Computed values

When rock-salt ZnTe in Fm-3m is calculated with BEEF-vdW, the density of electronic states g(E) within roughly 0.2 eV on either side of the Fermi level is 0.572 states/eV per atom, the average band velocity magnitude at EF is 5.805 10⁵ m/s, the G_VRH is 17.79 GPa, the E_VRH is 47.35 GPa, the C11 is 75.93 GPa and the C12 is 31.93 GPa. Experiment gives ZnTe (F-43m) a shear modulus of 23.5 GPa and a Young's modulus of 61.1 GPa.
When CsNa2CdF5 in Immm is calculated with PET-MAD-S 1.6 (machine-learned potential), the heat of formation is -2.76 eV atom⁻¹.
When CrCu2 in I4/mmm is calculated with BLYP (remark: doubtful: it includes the strain energy of another functional's geometry), the heat of formation is 0.27 eV atom⁻¹.
When Pd3S in Cmcm (-3% uniaxial strain parallel to [100]) is calculated with v2-sregTM, the density of electronic states g(E) within roughly 0.2 eV on either side of the Fermi level is 0.369 states/eV per atom.
When TaVPt2Se8 in P-1 is calculated with optB88-vdW, the density of electronic states g(E) within roughly 0.4 eV on either side of the Fermi level is 0.462 states/eV per atom, the spin polarisation in the vicinity of the Fermi level is 44.17 % and the maximum spin magnetic moment on a single atom is 1.719 μ_B.
When Mg2Sc2Cu in I4/mmm is calculated with PBEsol, the heat of formation is -0.12 eV atom⁻¹.
We ran PET-OMAD-S (machine-learned potential) on Al2B2P3Sb in P3m1 and found that its heat of formation is -0.07 eV atom⁻¹.
When In3AlN2P2 in Pmm2 is calculated with SCAN, the density of electronic states g(E) within roughly 0.2 eV on either side of the Fermi level is 0.064 states/eV per atom.
When PtNi7 in Cmmm is calculated with r²SCAN, the density of electronic states g(E) within roughly 0.2 eV on either side of the Fermi level is 1.248 states/eV per atom, the spin polarisation in the vicinity of the Fermi level is -78.29 % and the maximum spin magnetic moment on a single atom is 0.770 μ_B.
We ran mBEEF on Ca8Pd5AuZn2 in Fmm2 (Fmm2-ordered, unlike-pair fraction 50%) and found that its density of electronic states g(E) within roughly 0.4 eV on either side of the Fermi level is 0.448 states/eV per atom.
When CsCl-type CoSi in Pm-3m (spins alternating (110) planes) is calculated with MN15-L, the magnetization M is 0.00 μB per atom.
When ScCrW4 in Cm (external pressure of 3 GPa) is calculated with PBEsol, the density of electronic states g(E) within roughly 0.2 eV on either side of the Fermi level is 0.703 states/eV per atom.
When Mg2CdZnS4 in P3m1 (+1.2% biaxial strain in the (0001) plane) is calculated with DSH, the calculated bandgap energy is 3.74 eV.
When Ti5C3P2 in R-3m is calculated with PBEsol+DMFT, the calculated bandgap energy is 0.00 eV.
When V2CrMn in Fm-3m is calculated with rev-vdW-DF2, the mean atomic volume is 11.8 Å3/atom.
When PbHg3SeTe3 in Pmm2 is calculated with r²SCAN, the calculated bandgap energy is 0.64 eV.
We ran PBEsol on VCuTe2 in P2_1/m and found that its magnetization M is 0.49 μB per atom.
When Bi2AsSe2 in C2/m is calculated with LC-ωPBE, the calculated Eg (direct) is 4.272 eV.
When fcc iron in Fm-3m (-1% uniaxial strain parallel to [110]) is calculated with AM05, the density of electronic states g(E) within roughly 0.2 eV on either side of the Fermi level is 1.160 states/eV per atom, the average band velocity magnitude at EF is 3.247 10⁵ m/s, the spin polarisation in the vicinity of the Fermi level is -3.02 %, the maximum spin magnetic moment on a single atom is 2.334 μ_B, the strain energy per atom is -31.04 meV/atom and the tension-positive uniaxial stress is 11.83 GPa. Experiment gives unstrained Fe (γ, Fm-3m) an ordered moment of 0.7 μB (for Fe, neutron diffraction).
When Ca2Sn4Se3S3 in P2/m is calculated with LDA, the mean atomic volume is 24.5 Å3/atom.
When TaPt3Se8 in C2/m (-0.8% uniaxial strain parallel to [001]) is calculated with rVV10, the density of electronic states g(E) within roughly 0.4 eV on either side of the Fermi level is 0.342 states/eV per atom, the strain energy per atom is 0.329 meV/atom and the tension-positive uniaxial stress is -0.667 GPa.
We ran HSE06 on ordered Ge0.8Si0.2C in R3m and found that its calculated bandgap energy is 0.00 eV.
We ran PBEsol on CuMnO2 in P-1 (under biaxial strain of -2% in the (001) plane) and found that its magnetization M is 0.00 μB per atom.
We ran r²SCAN on Cd2ZnSSe2 in Cmc21 (+2.4% uniaxial strain along [100], other dimensions held) and found that its calculated Eg (direct) is 1.423 eV.
When CsScMnCl6 in P312 is calculated with r²SCAN, the magnetization M is 0.56 μB per atom.
When cesium hexafluorostannate (Cs2SnF6) in Fm-3m (cell parameters taken from Cs2GeF6) is calculated with HSE06@PBE, the calculated bandgap energy is 8.10 eV.
We ran AM05 on Rh2CoPb in I4/mmm and found that its density of electronic states g(E) within roughly 0.2 eV on either side of the Fermi level is 1.124 states/eV per atom, its average band velocity magnitude at EF is 2.459 10⁵ m/s, its spin polarisation in the vicinity of the Fermi level is -56.60 % and its maximum spin magnetic moment on a single atom is 1.730 μ_B.
We ran r²SCAN on Zr3Co2Sn3 in P-62m and found that its heat of formation is -0.38 eV atom⁻¹.
When HfFe4Al8 in I4/mmm (external pressure of 5 GPa) is calculated with PBEsol, the magnetization M is 0.34 μB per atom.
We ran r²SCAN on Mn2CoSn in F-43m (external pressure of 20 GPa) and found that its magnetization M is 2.10 μB per atom. As measured, Mn2CoSn (F-43m) at ambient pressure has a saturation moment per atom of 0.745 μB (polycrystal, 5 K, SQUID).
When Fe4CoMn3 in P4/mmm is calculated with PET-OMat-S (machine-learned potential) (remark: without LO-TO splitting), the top zone-centre optical mode is 269 cm^-1.
When ScVIr6 in P4/mmm is calculated with PET-OMat-S (machine-learned potential), the B0 is 264 GPa.